At the r²SCAN+rVV10 level, orthorhombic intermetallic HfBeBi (Cmcm, no. 63) shows a magnetic moment of 0.00 μ_B/atom.
According to HSE06, with r²SCAN's spin-orbit correction, monoclinic Hf$_3$SiO$_8$ (C2, no. 5) (wavelength: 193, thickness: 1200, diameter: 40, bias: 3, gap: HSE06, bands: semilocal) has a computed band gap energy E$_g$ of the photodiode material of 6.30 eV.
According to r²SCAN, hexagonal rhodium tin boride Rh$_6$Sn$_4$B (P6$_3$/mmc, no. 194) has a mean atomic volume of 17.1 A^3/atom. Measurements on it find a volume of 16.88 Å³/atom (diffraction).
According to anisotropic Eliashberg theory in r²SCAN, delta′-dititanium nitride (I4$_1$/amd, no. 141) has an anisotropic Eliashberg T$_c$ (r2SCAN, with any spin-orbit correction) of 0.1 K.
At the r²SCAN's bands fitted to HSE06's (with spin-orbit coupling) level, monoclinic barium tin phosphide Ba$_3$Sn$_2$P$_4$ (P2$_1$/c, no. 14) shows a HSE06+SOC band gap of the bands used of 1.34 eV.
At the r²SCAN level, trigonal iron titanium sulfide FeTi$_3$S$_6$(11-20) surface (P-31c, no. 163) shows a γ$_{surf}$ of 0.51 J/m².
According to r²SCANh, garnet-type In$_2$Ca$_3$Ge$_3$O$_{12}$ has a high-frequency dielectric constant of 3.36, a lowest optical phonon frequency at Γ of 88 cm-1 and a highest zone-centre vibrational frequency including the LO shift of 826 cm-1.
At the r²SCAN level, tetragonal intermetallic SrScPt (P4/nmm, no. 129) shows a ρ of 6.69 g/cm³, an energy relative to competing phases of 4 meV/atom, a cohesive energy of 4.72 eV atom⁻¹ and an electronic DOS g(E$_F$) of 0.98 per eV per atom.
According to DD-r²SCANH, chalcopyrite-type LiPN$_2$ has a computed E$_g$ of 6.23 eV.
At the r²SCAN with independent particles and HSE06's gap, at long wavelengths level, orthorhombic cadmium beryllium sulfide CdBeS$_2$ (Pna2$_1$, no. 33) (gap: HSE06, wavelength: 589, thickness: 500) shows a n(0) (IPA) of 2.29 and a long-wavelength birefringence in the independent-particle approximation of 0.048.
At the r²SCAN+rVV10 level, monoclinic iron boride Fe$_5$B$_2$(111) surface (C2/c, no. 15) shows an electron work function of 4.10 eV.
According to r²SCAN, tetragonal intermetallic Cu$_5$ZnGa$_4$ (P4/mmm, no. 123) has a mean atomic volume of 13.2 A^3/atom.